Computed values

## Ag<sub>2</sub>GaAlS<sub>4</sub> (space group I-4, #82)
r2SCANh+D4 results
calculated electronic band gap: 2.65 eV

## SnSSe (space group P3m1, #156), +2.4% (0001) biaxial strain, out-of-plane dimension fixed
PBE0@PBE results
calculated electronic band gap: 1.90 eV
lab value: SnSSe (alloy, P-3m1): band gap 1.59 eV (nanostructure, diffuse reflectance)

## TaMo<sub>3</sub>Se<sub>8</sub> (space group P-6m2, #187), (0001)-plane biaxial strain: +1.6%
GFN1-xTB (tight binding) results
calculated electronic band gap: 0.00 eV

## marcasite-type RuP2 (space group Pnnm)
GW (G0W0 from LDA) results
remark: doubtful: the step to a band edge, which was taken from another method's bands, may not hold here
calculated electronic band gap: 0.64 eV
lab value: optical gap 1.0 eV (298 K, approximate, sintered sample, diffuse reflectance)

## ScGe<sub>2</sub>SbTe<sub>5</sub> (space group P3m1, #156), pressure: 0.5 GPa
HSE06 results
remark: doubtful: the step to a band edge, which was taken from another method's bands, may not hold here
calculated electronic band gap: 0.60 eV

## h-BN (space group P6<sub>3</sub>/mmc, #194), P63/mmc before relaxation
PBE0@PBE results
calculated electronic band gap: 5.49 eV
lab value: band gap 5.96 eV (hexagonal, indirect)

## 4H-ZnS (space group P63mc), +1.6% biaxial strain in the (0001) plane
HSE06@PBE results
calculated electronic band gap: 3.28 eV
lab value: unstrained ZnS (4H, P63mc): band gap 3.85 eV

## TiBi<sub>2</sub>S<sub>6</sub> (space group Fdd2, #43), +1.5% (001) biaxial strain, out-of-plane dimension fixed
PW91 results
calculated electronic band gap: 1.18 eV

## Ga<sub>2</sub>Al<sub>2</sub>P<sub>3</sub>Sb (space group Pm, #6)
BLYP results
calculated electronic band gap: 0.71 eV

## GeSi<sub>3</sub>O<sub>8</sub> (space group C2, #5)
PBE results
calculated electronic band gap: 4.66 eV

## InBP2 (space group P3m1), on the lattice of GaBP2
WC results
calculated electronic band gap: 0.00 eV

## Hf<sub>6</sub>CoBi<sub>2</sub> (space group P-62m, #189), (0001)-plane biaxial strain: -1.5%
PBE results
calculated electronic band gap: 0.00 eV